Calculations on an iodine atom occupying a chlorine lattice site in Tl2InTiCl6 (space group R-3, No. 148) (1 in every 18 substituted) with HISS (remark: doubtful) yield a calculated largest Eg near the Fermi energy of 3.370 eV.
With DFT (PBEsol), we obtain for a neutral sulfur monovacancy (site 2 of 4) in Mg2Zn3S4Se (space group Cm, No. 8) (30-atom supercell) (remark: doubtful: it relaxed to a cell whose proportions differ from the given one's by over 8%) a calculated largest Eg near the Fermi energy of 2.217 eV and a calculated electronic gap between occupied and empty levels of 2.217 eV.
With HISS, we obtain for a tungsten atom occupying a germanium lattice site in rutile GeO2 (space group P42/mnm, No. 136) (1 in every 16 substituted) (remark: doubtful) a calculated largest Eg near the Fermi energy of 2.200 eV. Experiment gives undoped GeO2 (rutile, P42/mnm) a band gap of 4.68 eV (10 K, optical absorption).
With r²SCAN+rVV10, we obtain for a neutral lead monovacancy (site 3 of 3) in Pb3TeO4I2 (space group C2, No. 5) (30-atom supercell) a calculated largest Eg near the Fermi energy of 2.297 eV and a calculated electronic gap between occupied and empty levels of 0.000 eV.